{"compound": "Li8Se3S", "space_group": "Pm-3m", "method": "DFT-PBE", "formation energy [eV per atom]": -1.29}
{"compound": "zinc silicon nitride", "space_group": "R3m", "method": "DFT-PBE", "remark": "doubtful: it includes the strain energy of another functional's geometry", "formation energy [eV per atom]": -0.41}
{"compound": "InGa2PAs2", "space_group": "I-4m2", "method": "DFT-PBEsol", "formation energy [eV per atom]": -0.27}
{"compound": "epsilon-tantalum nitride", "space_group": "P-62m", "method": "MACE-MPA-0 (machine-learned potential)", "formation energy [eV per atom]": -1.04, "expt.": "TaN (phase not stated): formation enthalpy = -59 kcal/mol (298 K)"}
{"compound": "Al2GaN3", "space_group": "Immm", "method": "MACE-MPA-0 (machine-learned potential)", "formation energy [eV per atom]": -0.82}
{"compound": "half-Heusler MgNiBi", "method": "DFT-PBEsol", "formation energy [eV per atom]": -0.23}
{"compound": "CaAg3", "space_group": "Pm-3m", "method": "PET-OMAD-S (machine-learned potential)", "formation energy [eV per atom]": -0.12}
{"compound": "PdNiSi4", "space_group": "P4/mmm", "method": "DFT (r2SCAN)", "formation energy [eV per atom]": -0.23}
{"compound": "half-Heusler LiAlGe", "method": "DFT-PBEsol", "formation energy [eV per atom]": -0.30}
{"compound": "Y2InN3", "space_group": "P-3m1", "method": "PET-OMat-S (machine-learned potential)", "formation energy [eV per atom]": -1.12}
{"compound": "Hf2TiC2N", "space_group": "P-3m1", "method": "PET-OMAD-S (machine-learned potential)", "formation energy [eV per atom]": -1.34}
{"compound": "LaAl2Ga2", "space_group": "P-3m1", "method": "DFT-PBE", "remark": "doubtful: it includes the strain energy of another functional's geometry", "formation energy [eV per atom]": -0.31}
{"compound": "trititanium aluminide", "space_group": "P63/mmc", "method": "PET-OMat-S (machine-learned potential)", "formation energy [eV per atom]": -0.28, "expt.": "formation enthalpy = -100 kJ/mol, or -0.26 eV/atom"}
{"compound": "TaRuAl2", "space_group": "I-4m2", "method": "SevenNet-0 (machine-learned potential)", "formation energy [eV per atom]": -0.48}
{"compound": "NbRu2Al", "space_group": "P4/mmm", "method": "DFT-PBE", "formation energy [eV per atom]": -0.58}
{"compound": "PdHg2", "space_group": "P4/mmm", "method": "DFT (LDA)", "formation energy [eV per atom]": -0.21}
{"compound": "ScAg2Al", "space_group": "Fm-3m", "method": "PET-OMAD-S (machine-learned potential)", "formation energy [eV per atom]": -0.36}
{"compound": "ZrTaGe2", "space_group": "R-3m", "method": "DFT-PBE", "formation energy [eV per atom]": -0.34}
{"compound": "Cd2BeSeTe2", "space_group": "I-4m2", "method": "PET-OMat-S (machine-learned potential)", "formation energy [eV per atom]": -0.45}
{"compound": "beta-Si3N4", "space_group": "P63/m", "system": "started as P63/m", "method": "DFT (r2SCAN)", "formation energy [eV per atom]": -1.33, "expt.": "formation enthalpy = -828 kJ/mol (powder, 298.15 K, fluorine combustion calorimetry)"}
{"compound": "ScYAl2N4", "space_group": "R3m", "method": "DFT-PBEsol", "formation energy [eV per atom]": -1.51}
{"compound": "V2WCN2", "space_group": "P3m1", "method": "DFT (r2SCAN)", "formation energy [eV per atom]": -0.87}
{"compound": "Pb3STe2", "space_group": "P-3m1", "method": "PET-OMAD-S (machine-learned potential)", "formation energy [eV per atom]": -0.42}
{"compound": "TiWAlC", "space_group": "P63mc", "method": "DFT-PBE", "formation energy [eV per atom]": -0.50}